r²SCAN run on TiAl12 [P63/m] finished: modulus of rigidity = 14 GPa, Young's modulus = 40 GPa
the study of adsorption in HSE06+D4 (starting from r²SCAN+rVV10's structures) run on ZrCuSiAs-type AsLaOZn (102) surface finished: carbon adsorption energy E_ads at the HSE06-D4 level = 5.39 eV
r²SCAN run on AlMo2Tc2Ti2 (01-12) surface [R-3m, no. 166] finished: specific surface energy = 2.56 J m-2
r²SCAN run on orthorhombic PtSi (011) surface [Pnma, no. 62] finished: specific surface energy = 1.23 J m-2
r²SCAN+rVV10 run on BLuMg2O5 (201) surface [Pbam, no. 55] finished: IP = 5.13 eV
HSE06+D3 run on B17PN18 [P-6m2] finished: calculated E_gap = 3.95 eV
r²SCAN run on C3TaTi2 [P-3m1, no. 164] finished: surface energy weighted by Wulff facet area fractions = 1.68 J m-2, area fraction of the dominant facet family in the Wulff shape = 100 %, degree of flatness of the equilibrium particle shape = 1, elongation of the equilibrium crystal shape = 1, sphericity of the equilibrium crystal shape = 0.81, formation energy of a 5-nanometer particle = -0.766 eV atom⁻¹
r²SCAN+rVV10 run on BaHfLaN2O4Ta [Cmc21, no. 36] finished: modulus of rigidity = 67 GPa, Young's modulus = 174 GPa
r²SCAN run on Hf2Ir2Rh5Sb7Ta4 [C2, no. 5] finished: mean atomic volume = 20.8 A^3/atom
r²SCAN+rVV10 run on HfOsN4 [Cmcm] finished: net spin moment = 0.00 μ_B/atom
r²SCAN run on Fe2Ga (210) surface [Pnma, no. 62] (remark: on (210), next to Fe and Ga) finished: N2 dissociated-state energy with the fragments next to each other (r2SCAN meta-GGA) = -0.04 eV
r²SCAN run on C4Hf2Pb3Zr4 [P-6m2, no. 187] finished: net spin moment = 0.00 μ_B/atom
r²SCAN run on N18Re2W9 [P-62m, no. 189] finished: modulus of rigidity = 186 GPa, Young's modulus = 456 GPa
HSE06 run on CGe2Si [I-42d, no. 122] finished: net spin moment = 0.00 μ_B/atom
r²SCAN+rVV10 run on AlGa2V (111) surface [I-4m2, no. 119] finished: work function = 4.35 eV
r²SCAN+U run on La2MgMnO6 [P21/c, no. 14] finished: volumetric mass density = 6.43 g/cc, formation energy with respect to competing phases = -77 meV per atom
r²SCAN+rVV10 run on BiO4Sr2 [Pbam, no. 55] finished: E_form = -2.32 eV atom⁻¹
r²SCAN run on Pt3W (021) surface [Pmmn, no. 59] finished: specific surface energy = 2.16 J m-2
HSE06 run on Mg4N9Sb2Sc3 [C2/m, no. 12] finished: calculated minimum vertical gap between the valence and conduction bands = 2.55 eV, calculated Eg^SOC = 2.55 eV
r²SCAN run on BaLaO8Y4 [Pmn21, no. 31] finished: modulus of rigidity = 66 GPa, Young's modulus = 169 GPa
r²SCAN run on Ge3O16Ti3Zn4 [P-1, no. 2] finished: calculated E_gap = 2.73 eV
r²SCAN+rVV10 run on STa2 [P4/mmm, no. 123] finished: mean atomic volume = 17.0 A^3/atom [measured: STa2 (Pbcm): volume 17.35 Å³/atom (diffraction)]
r²SCAN+rVV10 run on Cs10Ge4Te3 [R3m, no. 160] finished: volumetric mass density = 4.19 g/cc, formation energy with respect to competing phases = 35 meV per atom, atomisation energy per atom = 2.65 eV atom⁻¹
HSE06 with spin-orbit coupling where it matters, at 300 K run on Al2BeP4Si [I-4, no. 82] finished: HSE06 density-of-states hole mass mdh = 1.11 mₑ
HSE06 run on Cl4Nb [C2/m, no. 12] finished: calculated E_gap = 2.02 eV
r²SCAN run on Ba2Cu3NdO6 [P4/mmm, no. 123] finished: mean atomic volume = 15.0 A^3/atom
r²SCAN+rVV10, against HSE06's band edges run on wurtzite AlAs, Ge_As finished: acceptor ionization energy = 0.26 eV, deepest defect transition level, from the nearer of the VBM and CBM = 0.26 eV, acceptor PL peak energy = 2.00 eV, classical capture barrier = 7.01 eV
r²SCAN run on Ge2NbTc4 [P42/mnm, no. 136] finished: volumetric mass density = 9.71 g/cc, atomisation energy per atom = 5.73 eV atom⁻¹, D(EF) = 0.60 per eV per atom
r²SCAN run on LaLi2N3Si [C2/m, no. 12] finished: compression modulus = 93 GPa
r²SCAN+rVV10 run on AuCs4I3 [P4/mmm, no. 123] finished: E_form = -1.42 eV atom⁻¹
r²SCAN+rVV10 run on rutile-type ZrO2 [P42/mnm] finished: interband spacing to the next-higher band at the electron band edge = 0.20 eV, minimum splitting between the top two valence bands near the VBM = 0.53 eV, smallest principal effective mass of holes = 1.88 mₑ, highest hole effective mass in any crystal direction = 2.01 mₑ, magnitude of the exchange splitting of the valence band edge = 0.00 eV, energy separation between the highest and second-highest valence bands at the VBM k-point = 0.55 eV
an optimally tuned hybrid (PBE-based) run on K3NbTeS3 [Pm] finished: tuned short-range exact-exchange admixture = 26.2 %, WF spread Ω for the orbital used to tune the hybrid = 3.25 Å²